Computed values

Task: estimate the r2SCAN+D3(BJ) result for C8H6Se2 [P21/c].
Answer: volume per atom 12.0 A^3/atom

Task: estimate the PET-MAD-S 1.6 (machine-learned potential) result for orthorhombic TiNb2Mo3 [Cmmm, no. 65] ((010)-plane biaxial strain: +1.5%).
Answer: volume per atom 16.8 A^3/atom

Task: estimate the SevenNet-l3i5 (machine-learned potential) result for L11 PtCo.
Answer: volume per atom 13.7 A^3/atom
As measured, PtCo (P4/mmm) has a volume of 13.34 Å³/atom (diffraction).

Q: What does GGA-PBEsol give for tetragonal GeSi5C6 [P-4m2, no. 115]?
A: The volume per atom is 10.6 A^3/atom.

Q: What does vdW-DF give for cubic Co2LiSi [Fm-3m, no. 225]?
A: The volume per atom is 10.7 A^3/atom.

Task: estimate the r2SCAN+D3(BJ) result for monoclinic C2H2N4O12 [P2_1/c, no. 14] ((010)-plane biaxial strain: -2.4%).
Answer: volume per atom 10.9 A^3/atom
When unstrained C2H2N4O12 (P21/c) is measured, the volume is 11.43 Å³/atom (173 K, diffraction).

Q: What does r²SCAN give for cubic Li6PO5I [F-43m, no. 216] ((001)-plane biaxial strain: +1%)?
A: The volume per atom is 11.5 A^3/atom.

Task: estimate the r²SCAN result for triclinic Ta2Ga3 [P-1, no. 2].
Answer: volume per atom 16.3 A^3/atom

Q: What does HISS give for Pd3Cu7 [C2/m]?
A: The volume per atom is 12.9 A^3/atom.

Task: estimate the GGA-PBEsol result for rhombohedral BaSnScNbO6 [R3m, no. 160].
Answer: volume per atom 13.7 A^3/atom

Q: What does GGA-PBEsol give for orthorhombic Ge2Si11C [Imm2, no. 44] ((100)-plane biaxial strain: +2.4%)?
A: The volume per atom is 19.3 A^3/atom.

Task: estimate the HSE06+D3 result for monoclinic C14H24Ge2 [C2/m, no. 12].
Answer: volume per atom 10.0 A^3/atom

Task: estimate the vdW-DF3-opt1 result for BaPbNCl [Pmm2] (at 3 GPa).
Answer: volume per atom 24.7 A^3/atom

Task: estimate the PET-OMat-S (machine-learned potential) result for Ag3NbO4 [I-42m].
Answer: volume per atom 17.0 A^3/atom

Q: What does GGA-PBEsol give for tetragonal Zn5In2S8 [I-4m2, no. 119]?
A: The volume per atom is 21.1 A^3/atom.

Task: estimate the GGA-PBEsol result for monoclinic Hf2ZrNbO8 [C2/m, no. 12].
Answer: volume per atom 12.3 A^3/atom